Compound, Symmetry, Functional, Theoretical band gap [eV], expt.
ScZrO2Br2, Pmm2, HSE06+D3, 1.3, -
Ag4Ba3S5, R-3m, HSE06, 2.3, -
tin tetrafluoride (SnF4), I4/mmm, HSE06, 5.4, -
PbSb2O6-type strontium metaantimonate, P-31m, HSE06, 4.8, "band gap 5.0 eV (powder, optical)"
MgCsH3, R-3m, r²SCAN, 3.3, -
ZnCuNi3Sr, P-6m2, r²SCAN, 0.0, -
LaPoI, P21/c, an optimally tuned hybrid with spin-orbit coupling, 2.1, -
chalcopyrite zinc silicon arsenide, -, HSE06+D3, 1.7, "band gap 1.7 eV (chalcopyrite, 300 K, direct)"